DFT results

Compound & Symmetry & System & Theory & Remark & Result & expt. \\
\hline
vanadium(V) fluoride (VF5) & P4/n & at 3 GPa & GW (G0W0@PBEsol) & - & calculated smallest direct gap 7.273 eV & - \\
RuLaBa2O6 & R-3 & +1% strain applied along the [0001] axis & r²SCAN & not the ground state & largest spin moment on one atom 1.821 μB; energy relative to the unstrained cell 0.492 meV/atom; uniaxial stress, positive in tension 0.996 GPa & unstrained RuLaBa2O6 (P-1): ordered moment 1.96 μB (powder, for Ru, neutron diffraction) \\
zinc metasilicate (ZnSiO3) & Ibam & - & GGA-PBEsol & - & static permittivity 5.7 & - \\
CdMn2Si & P4/mmm & - & GGA-PBEsol & - & energy of formation -0.03 eV/atom & - \\
Sr2H4SeS3 & Cm & uniaxial ε_[001] = -3%, ε⊥ = 0 & PET-OMat-S+D3(BJ) (machine-learned potential) & - & energy relative to the unstrained cell 2.315 meV/atom; uniaxial stress, positive in tension -1.138 GPa & - \\
Cd2LaS3 & P-3m1 & - & LDA (VWN) & - & density of states within about 0.2 eV of the Fermi level 0.430 states/eV per atom & - \\
AlAgScLi & I-4m2 & - & GGA-PBEsol & - & volume 16.5 Å³/atom & - \\
Pd6Cd3MgSi2 & R3m & - & optB88-vdW & doubtful: it includes the strain energy of another functional's geometry & energy of formation -0.47 eV/atom & - \\
NaBrCl2 & R-3m & - & GGA-PBEsol & - & lowest optical phonon at the zone centre (negative if imaginary) -52.32 cm⁻¹; mean electronic relative permittivity 3.679; long-wavelength refractive index (mean over directions) 1.918; birefringence (extraordinary less ordinary index) 0.691 & - \\
chalcopyrite zinc germanium diarsenide & - & - & TASK & - & calculated smallest direct gap 1.075 eV & band gap 1.15 eV \\
TiMo5IrAg & Pmm2 & - & MS-B86bl & - & density of states within about 0.2 eV of the Fermi level 1.043 states/eV per atom & - \\
Ni2AuGa & P4/mmm & - & DFT-LDA & - & energy of formation -0.27 eV/atom & - \\